{"compound": "Ge₈SSe₆Te", "space_group": "P1", "system": "neutral selenium monovacancy (VSe) (site 2 of 6), 32-atom cell", "method": "PBEsol", "calculated gap between filled and empty levels [eV]": 0.000}
{"compound": "BaCaZn₂Ge₂", "space_group": "P3̄m1", "method": "LDA", "density of states within about 0.4 eV of the Fermi level [states/eV per atom]": 0.259}
{"compound": "Y₃Au₂Al₇", "space_group": "R3̄m", "system": "lithium atom occupying a gold lattice site (LiAu), 25% Li", "method": "WC", "density of states within about 0.4 eV of the Fermi level [states/eV per atom]": 0.386}
{"compound": "CoO (cobaltous oxide)", "space_group": "P6₃mc", "system": "(101̄0) slab, 4.7 Å film", "method": "PBEsol", "remark": "not the ground state", "mean distance to the nearest neighbour [Å]": 1.807, "distance between the film's outermost nuclei [Å]": 3.149, "shortest distance between two atoms [Å]": 1.786}
{"compound": "As4O2SeS3", "space_group": "Cm", "method": "SOGGA", "remark": "doubtful", "hole mass (harmonic mean over directions) [m_e]": 0.984}
{"compound": "Ag₂Zn₅Al", "space_group": "I4/mmm", "system": "indium atom occupying a zinc lattice site (InZn) (next to 4 Ag, 2 Al and 6 Zn), 1 in 20", "method": "PET-MAD-S 1.6 (machine-learned potential)", "substitution energy [eV]": 0.44}
{"compound": "Hf3TiS4Se4", "system": "Te substituting for S (site 4 of 4) in a sheet, 1 in 12", "method": "r2SCAN+rVV10", "ionization energy [eV]": 6.01}
{"compound": "B2 SmRh", "method": "PET-OMat-S (machine-learned potential)", "volume [Å³ per atom]": 21.5, "experimental value": "volume 20.78 Å³/atom (diffraction)"}
{"compound": "PbSe₂ (lead diselenide)", "space_group": "I4/mcm", "system": "vanadium atom occupying a lead lattice site, 12.5% V", "method": "PBEsol+DMFT", "largest lasting moment of a d shell in the paramagnet [μB]": 2.975, "largest instantaneous moment of a d shell [μB]": 3.157}
{"compound": "Ta₂MoS₅Se", "system": "neutral tantalum monovacancy (VTa) in a sheet, 36-atom cell", "method": "HSE06", "remark": "doubtful", "ionization energy [eV]": 6.18}
{"compound": "Ag₆Al", "space_group": "C2/m", "method": "PBEsol", "formation energy [eV per atom]": -0.06}
{"compound": "LiSc₂RuO₆", "space_group": "P2₁/c", "system": "calcium atom occupying a scandium lattice site (CaSc), 1 in 8", "method": "r2SCAN", "remark": "not the ground state", "lattice constant a [Å]": 5.064, "lattice constant b [Å]": 5.362, "lattice constant c [Å]": 9.033, "mean distance from the doped site to its 6 nearest neighbours [Å]": 2.329, "change in volume per atom [%]": 0.866}
{"compound": "In3P2As", "space_group": "Cc", "method": "MACE-MPA-0 (machine-learned potential)", "formation energy [eV per atom]": -0.24}
{"compound": "TaNbCu₃Al₃", "space_group": "P4mm", "method": "WC", "density of states within about 0.4 eV of the Fermi level [states/eV per atom]": 0.553}
{"compound": "ZrNbSb", "space_group": "I4/mmm", "system": "neutral antimony monovacancy (VSb), 30-atom cell, from the pure elements", "method": "PBEsol", "formation energy [eV]": 4.08}
{"compound": "Ge2SeTe", "space_group": "Pmc21", "method": "LDA", "hole mass (harmonic mean over directions) [m_e]": 0.423}
{"compound": "BeAs₂", "space_group": "P2₁/c", "method": "r2SCAN", "lattice constant a [Å]": 8.645, "lattice constant b [Å]": 7.289, "lattice constant c [Å]": 7.536}
{"compound": "MgHg₂SSe₂ (010) surface", "space_group": "Cmc2₁", "system": "10.9 Å film", "method": "HSE12s", "calculated band gap [eV]": 1.90}
{"compound": "CaY2Se4", "space_group": "Imma", "method": "PBEsol", "formation energy [eV per atom]": -1.93}
{"compound": "Zn₂Ga₂N₂SO", "space_group": "Pm", "method": "vdW-DF-cx", "energy of mixing from ZnGaNO and ZnGaNS in the Pmc21 structure [meV/atom]": 71.46}
{"compound": "Bi₃GaS₃Te₂Se", "space_group": "Pm", "method": "r2SCAN+rVV10", "mean distance from Te to its 3 nearest neighbours [Å]": 3.002, "mean distance from Se to its 3 nearest neighbours [Å]": 2.721}
{"compound": "Hf3TiS2Se4Te2", "space_group": "Cm", "method": "rev-vdW-DF2", "formation energy [eV per atom]": -1.24}
{"compound": "InAlSe₃", "space_group": "Cc", "system": "titanium atom occupying an indium lattice site (TiIn), 1 in 6", "method": "rVV10", "net spin moment of the cell [μB]": 0.926, "largest spin moment on one atom [μB]": 0.684}
{"compound": "Zr4AuAg", "space_group": "P4/mmm", "system": "(101) surface, 12.5 Å film", "method": "optB86b-vdW", "remark": "doubtful: it includes the strain energy of another functional's geometry", "surface energy [J/m²]": 1.98}